DFT results

tetragonal AgCuAl2S4 (space group I-42m) by SCAN → CBM effective mass 0.24 m_0
orthorhombic ordered In0.25Al0.75Sb (space group Fmmm) by DFT-r2SCAN → V/N 24.8 Å³ per atom
trigonal CsInBiH (space group P3m1) by DFT-HSE06 → optical reflectance for 589 nm light 25.10 %, refractive index at a wavelength of 589 nm 2.920, Im(ñ) at 589 nm 0.477, refractive index at a wavelength of 193 nm 1.229, Im(ñ) at 193 nm 1.694
cubic Ba2MnNbO6 (space group Fm-3m) by PET-OMat-S (machine-learned potential) (remark: not the ground state) → V/N 14.0 Å³ per atom
Al5Ga3N8 (space group C222), +0.75% uniaxial strain along [100] by DFT-r2SCAN (remark: doubtful) → harmonic average of the effective mass of holes over crystal directions 0.609 m_0
C5Cl3BrOS (space group P21/c) by DFT (LDA) → CBM effective mass 3.63 m_0
MnWB (space group P4/mbm), on the lattice of MoWB by DFT-HSE06 (remark: doubtful) → bulk modulus K 171 GPa
rhombohedral Ba2LaRuO6 (space group R-3), under uniaxial strain of +3% in the [0001] direction by DFT-HSE06 → V/N 15.7 Å³ per atom [measured: unstrained Ba2LaRuO6 (P-1): volume 15.59 Å³/atom (diffraction)]
rhombohedral BAl4P4As (space group R3m) by DFT-PBEsol → harmonic average of the effective mass of holes over crystal directions 0.329 m_0
orthorhombic Rh3Pt4 (space group Immm), under uniaxial strain of +2.4% in the [001] direction, other dimensions fixed by DFT-r2SCAN → mean nearest-neighbour (NN) spacing 2.749 Å, shortest center-to-vertex distance in the Rh coordination polyhedron 2.749 Å, maximum first-shell Rh–neighbour separation r_max 2.873 Å
TaNbPtCo3 (space group R3m) by DFT (LDA) → D(E) averaged from about 0.2 eV below to about 0.2 eV above EF 1.418 states/eV per atom
orthorhombic NbW5Mo (space group Fmm2) by HSE03 → D(E) averaged from about 0.2 eV below to about 0.2 eV above EF 0.347 states/eV per atom